| formula | symmetry | case | theory | remark | cell volume per atom [A^3/atom] | lab value |
|---|---|---|---|---|---|---|
| Ga4Si2TeSe | I-4 | under an applied pressure of 4 GPa | PBEsol | - | 23.2 | - |
| LiZrPdTl | P-43m | - | MACE-MPA-0 (machine-learned potential) | - | 18.0 | - |
| Cu4InGaAl2S8 | Amm2 | uniaxially strained by -2% along [100] | SevenNet-l3i5 (machine-learned potential) | - | 19.3 | - |
| GaBrF | P-1 | - | vdW-DF | - | 24.0 | - |
| Sc4SbTe4 | C2/m | uniaxially strained by +1% along [001] | r2SCAN | - | 28.2 | - |
| zinc blende cadmium(II) selenide | F-43m | uniaxially strained by +2.25% along [111] | OFR2 | - | 28.5 | unstrained CdSe (P63mc): volume = 28.05 Å³/atom (diffraction) |
| OsO2F4 | P61 | +1% biaxial strain in the (0001) plane | r2SCAN+rVV10+SOC | - | 13.1 | - |
| WCo4Ti5 | P4/mmm | - | r2SCAN | doubtful: the cells may be in different spin or electronic states, so their differences needn't come from the stated change | 13.5 | - |
| BiAsOS2 | P4/nmm | - | r2SCAN+D3(BJ) | - | 18.9 | - |
| TaRu4Al3 | P4/mmm | - | PBEsol | - | 13.8 | - |
| zinc(II) sulfide | P3m1 | - | PBEsol | - | 19.2 | ZnS (16-layer polytype, P63mc): volume = 19.78 Å³/atom (diffraction) |
| C4H5N3O2 | P1 | - | r2SCAN+D4 | - | 9.3 | volume = 9.69 Å³/atom (105 K, diffraction) |